* Pd2 Ti1 in I4/mmm, no. 139: PBEsol magnetic moment 0.00 μB/atom
* Cl1 I1 Sn1 in Pnma, no. 62: HSE06+D3 magnetic moment 0.00 μB/atom
* As2 Os1 Pd1 Se2 in P2₁, no. 4: r2SCAN+rVV10 magnetic moment 0.00 μB/atom
* Mo1 W2 in P-3m1, no. 164: r²SCAN magnetic moment 0.00 μB/atom
* Ga1 Si1 Sr1 in I4₁md, no. 109: r²SCAN magnetic moment 0.00 μB/atom
* Ba1 Pd2 S4 in P2₁/m, no. 11: r2SCAN+rVV10 magnetic moment 0.00 μB/atom
* EuPt3B in P4mm: r²SCAN magnetic moment 0.00 μB/atom
* As3 K1 Mg2 Zn2 in R-3m, no. 166: r²SCAN magnetic moment 0.00 μB/atom
* Li1 P1 S4 Zn1 in I-4, no. 82: r²SCAN magnetic moment 0.00 μB/atom
* L21-ordered Fe₂CoSi: r²SCAN magnetic moment 1.63 μB/atom [experiment: saturation moment per atom = 1.3 μB (polycrystal, 1.8 K, SQUID saturation magnetization)]
* Ca1 In2 Zn1 in I4/mcm, no. 140: r2SCAN+rVV10 magnetic moment 0.00 μB/atom
* O5 Rb6 Zn2 in C2/m, no. 12: r2SCAN+rVV10 magnetic moment 0.00 μB/atom
* defect chalcopyrite CdIn₂Te₄: rev-vdW-DF2 magnetic moment 0.00 μB/atom
* Ca3 Li1 Sb1 Sn1 in Pmc2₁, no. 26: r²SCAN magnetic moment 0.00 μB/atom
* Nb6ZnTe in Pm-3: r²SCAN magnetic moment 0.00 μB/atom
* Ba1 Cl2 F2 Pb1 in P4mm, no. 99: r2SCAN+rVV10 magnetic moment 0.00 μB/atom
* Cl6 Cs2 Hf1 in P-3m1, no. 164: r²SCAN magnetic moment 0.00 μB/atom
* Ba1 Cd1 H1 Sb1 in P-3m1, no. 164: r²SCAN magnetic moment 0.00 μB/atom
* ScAl2N3 in Cmc21: r²SCAN magnetic moment 0.00 μB/atom
* Be1 Hf2 Si1 in Amm2, no. 38: PBEsol magnetic moment 0.00 μB/atom
* Li1 N1 Se1 Ti1 in Pmmn, no. 59: r2SCAN+rVV10 magnetic moment 0.00 μB/atom
* Fe1 P1 V1 in F-43m, no. 216: PBE magnetic moment 0.00 μB/atom
* H6 Ir1 Li2 Tl1 in P-31m, no. 162: r2SCAN+rVV10 magnetic moment 0.00 μB/atom
* KCd(CO3)F in P-6: r²SCAN magnetic moment 0.00 μB/atom
* NaGaO2 in Pna21: HSE06 magnetic moment 0.00 μB/atom
* B1 Co3 in Pnma, no. 62: r²SCAN magnetic moment 1.06 μB/atom [experiment: net moment = 0.825 μB/atom (at a low temperature, on a bulk sample)]
* As2 Fe1 Rb1 Zn1 in I-4m2, no. 119: r²SCAN magnetic moment 0.00 μB/atom
* SmInO3 in P63cm: r²SCAN (remark: 4f moments left out) magnetic moment 0.00 μB/atom
* H1 La3 Tl1 in Pm-3m, no. 221: r²SCAN magnetic moment 0.44 μB/atom
* Ba5 Cu10 K3 Te16 in P4mm, no. 99: r²SCAN magnetic moment 0.00 μB/atom
* Be1 Re2 in P6₃/mmc, no. 194: r²SCAN magnetic moment 0.00 μB/atom
* ReAlSi in Imm2: r2SCAN+rVV10 magnetic moment 0.00 μB/atom